DFT results

Within DFT (PBEsol), K3NiO2 (P42/mnm) (-1% biaxial strain parallel to (110)) is found to have a cell volume per atom of 20.5 Å3/atom. In experiments on unstrained K3NiO2 (P41212), the volume is 21.34 Å³/atom (diffraction).
MnFe5Al4 (P4/mmm) was studied in DFT (PBEsol), where its cell volume per atom equals 11.3 Å3/atom.
MnMoPtNi (Pmmm) was studied in DFT (PBEsol) (remark: doubtful), where its cell volume per atom equals 12.9 Å3/atom.
Within DFT (PBEsol), La2Rh3Zn (R-3m) is found to have a formation enthalpy of -0.68 eV/atom.
Ba3EuTi4O10 (I4/mmm) was studied in DFT (r2SCAN), where its K0 equals 133 GPa.
Mn6NiBi2 (P-62m) (-3% biaxial strain parallel to (10-10)) was studied in optB88-vdW (remark: doubtful), where its spin polarization around the Fermi energy equals 25.97 %.
FeB (Pnma) ((010)-layered antiferromagnetic order) was studied in DFT (r2SCAN) (remark: doubtful: it includes the strain energy of another functional's geometry), where its E − EFM (reference started ferromagnetic) equals 64.68 meV per Fe atom.
Ga7P6Sb (Cm) was studied in DFT (r2SCAN), where its calculated density equals 4.436 g cm⁻³, its average nearest-neighbour interatomic distance equals 2.374 Å, its unit cell dimension a equals 12.99 Å, its cell parameter along the b axis equals 3.921 Å, its c-axis lattice parameter equals 11.75 Å and its β angle of the conventional unit cell equals 95.72 degrees.